| Formula | Space group | System | Functional | Result | lab value |
|---|---|---|---|---|---|
| zirconium disulfide | No. 227 | on the lattice of TiS2 | hybrid DFT (HSE06) | calculated direct band gap 0.443 eV | - |
| ordered Sn0.25Si0.75 | No. 59 | -4.5% uniaxial strain along [010] | mTASK | calculated direct band gap 0.890 eV | - |
| tetragonal rutile tin dioxide | - | -0.8% uniaxial strain along [110] | DFT (PBEsol) | calculated direct band gap 0.958 eV | SnO2 (P42/mnm): band gap = 3.7 eV (n-type) |
| ilmenite-type manganese metagermanate | - | - | DD-RSH-CAM | calculated direct band gap 5.195 eV; highest spin moment of any atom 4.457 μ_B | ordered moment = 4.6 μB (for Mn, 4.2 K, time-of-flight neutron powder diffraction) |
| α-tin monosulfide | No. 62 | -2.25% biaxial strain in the (001) plane | hybrid DFT (HSE06) | calculated direct band gap 1.586 eV | unstrained SnS (orthorhombic, Pnma): smallest direct gap = 1.3 eV |
| ordered Mg0.5Zn0.5BeS2 | No. 111 | +2% biaxial strain in the (001) plane | evGW0@r²SCAN | calculated direct band gap 4.941 eV | - |
| Zn4Mg2S2TeSe3 | No. 5 | - | MGGAC | calculated direct band gap 2.750 eV | - |
| Pb3SrS4 | No. 166 | - | mBEEF | calculated direct band gap 1.444 eV | - |